Within r²SCAN, AuIn5Rh6 in No. 65 is found to have a cell volume per atom of 16 Å³/atom. Within r²SCAN, Au7Ca2Mg in No. 115 is found to have a cell volume per atom of 21 Å³/atom. In the lab, PBr7 (Pnma) shows a volume of 34.08 Å³/atom (diffraction). PBr7 in Pnma was studied in r2SCAN+rVV10, where its cell volume per atom equals 32 Å³/atom. Cs2I5TeU in No. 107 was studied in r2SCAN+U, where its cell volume per atom equals 47 Å³/atom. MoNi2Rh2 in C2/m was studied in r²SCAN, where its cell volume per atom equals 13 Å³/atom. RbLuSe4 in P4/nbm was studied in r2SCAN+rVV10, where its cell volume per atom equals 27 Å³/atom. Fe6Ta7 in No. 166 was studied in r²SCAN, where its cell volume per atom equals 15 Å³/atom. Nb2Sc in No. 139 was studied in r²SCAN, where its cell volume per atom equals 20 Å³/atom. Ba3Br2Gd2O5 in No. 139 was studied in r²SCAN, where its cell volume per atom equals 22 Å³/atom. BTeZr3 in No. 63 was studied in r²SCAN, where its cell volume per atom equals 20 Å³/atom. Within r²SCAN, RhSc2Zr in No. 123 is found to have a cell volume per atom of 20 Å³/atom. La3N2O in No. 164 was studied in r²SCAN, where its cell volume per atom equals 18 Å³/atom. Within r²SCAN, Ag3SnZn in No. 11 is found to have a cell volume per atom of 19 Å³/atom. When CoV2O6 (C2) is measured, the volume is 11.12 Å³/atom (diffraction). Within r2SCAN+U, cobalt metavanadate (CoV2O6) in No. 14 is found to have a cell volume per atom of 10 Å³/atom. Within r²SCAN, Na6Cl5F in C2/m is found to have a cell volume per atom of 20 Å³/atom. Within r²SCAN, barium orthotellurate (Ba3TeO6) in No. 148 is found to have a cell volume per atom of 17 Å³/atom.